Task: estimate the GW (G₀W₀@PBE) result for GaP (lattice fixed to that of AlP).
Answer: computed electronic band gap 2.08 eV
Measurements on GaP (F-43m) find a band gap of 2.24 eV (p-type).

Task: estimate the PBEsol result for rutile-type H2Mg.
Answer: V/N 10.0 Å3/atom
As measured, it has a volume of 10.27 Å³/atom (diffraction).

Q: What does AM05 give for Os in P63/mmc, #194?
A: The average DOS within approximately ±0.2 eV of the Fermi level is 0.571 states/eV per atom and the average electron speed at the Fermi level is 7.982 10⁵ m/s.

Q: What does PBEsol give for A15 Mo3Si?
A: The average DOS within approximately ±0.2 eV of the Fermi level is 0.491 states/eV per atom, the modulus of rigidity (Hill average) is 139.3 GPa, the VRH Young's modulus is 356.4 GPa, the C11 is 503.8 GPa, the C12 is 151.5 GPa and the C44 is 119.0 GPa.
In experiments on Mo3Si (Pm-3n), the Young's modulus is 304.11 GPa, the C11 is 505 GPa (single crystal, nanoindentation) and the C44 is 130 GPa (single crystal, nanoindentation).

Task: estimate the PBE0@PBE result for rock-salt BaS in Fm-3m.
Answer: computed electronic band gap 3.73 eV
When BaS (Fm-3m) is measured, the band gap is 3.81 eV (NaCl type, single crystal, 2 K, indirect, X conduction band to Gamma valence band).

Task: estimate the PBE result for Ca3NSb in Pm-3m.
Answer: computed Eg (direct) 0.428 eV

Q: What does r2SCAN give for Mo?
A: The ρ(300 K) is 5.4 μΩ-cm.
As measured, Mo (Im-3m) has a resistivity of 5.2 μΩ cm (293 K).

Task: estimate the PBEsol result for rock-salt CHf (+3% [001] uniaxial strain) (remark: without LO-TO splitting).
Answer: highest optical phonon frequency at Γ 465 cm⁻¹

Q: What does PBEsol give for OsAl2 in I4/mmm (+0.5% biaxial strain in the (110) plane)?
A: The strain perpendicular to the (110) plane is -0.244 %.

Q: What does PBEsol give for ordered ZnSe0.5Te0.5 in P-4m2, #115 (pressurized to 2 GPa)?
A: The lowest zone-center optical phonon frequency (negative if imaginary) is 55.94 cm⁻¹, the mean κ_lat (T = 300 K) is 13.14 W m⁻¹ K⁻¹, the 300 K lattice thermal conductivity (LTC) transverse to the c axis is 13.58 W m⁻¹ K⁻¹, the κph ∥ c at 300 K is 12.28 W m⁻¹ K⁻¹ and the average κL at 300 K (isotopically pure) is 13.70 W m⁻¹ K⁻¹.

Q: What does GFN1-xTB (tight binding) give for ordered In0.5Ga0.5P in P3m1, #156 (+3.6% [0001] uniaxial strain)?
A: The E_strain is 11.97 meV atom⁻¹ and the uniaxial stress (tension positive) is 4.398 GPa.

Task: estimate the PBE0 result for Li2CuSb in F-43m (-1% uniaxial strain along [111]).
Answer: computed Eg (direct) 2.270 eV

Task: estimate the r2SCAN result for PS4Y in I-4, #82 (remark: without LO-TO splitting).
Answer: highest optical phonon frequency at Γ 550 cm⁻¹

Q: What does r2SCAN give for C3Nb2Ta in P-3m1, #164?
A: The C33 is 566.7 GPa, the C44 is 250.0 GPa, the unscreened plasma energy averaged over polarisation directions is 7.147 eV, the in-plane Drude plasma frequency is 7.190 eV, the ωp ∥ c is 7.061 eV and the ρ × λ (directional average) is 8.147 10⁻¹⁶ Ω m².

Q: What does HSE06 give for ordered Mg0.5Hg0.5S in P-4m2, #115 (biaxial ε∥ = +1%, (001) plane)?
A: The computed Eg (direct) is 2.091 eV.

Q: What does PET-OMAD-S (machine-learned potential) give for RePt in Pmma?
A: The B0 is 321 GPa.